DFT results

| Formula | Space group | Theory | V/N [Å3/atom] | lab value |
|---|---|---|---|---|
| CaCd3 | Pm-3m | PET-OMat-S (machine-learned potential) | 25.7 | - |
| Sn₂CdCaO₆ | R3 | PBE | 13.6 | - |
| tetragonal lanthanum dicarbide | - | LDA | 16.2 | volume = 16.95 Å³/atom (diffraction) |
| ZnTe | F-43m | Stillinger-Weber (force field) | 28.4 | volume = 28.22 Å³/atom (diffraction) |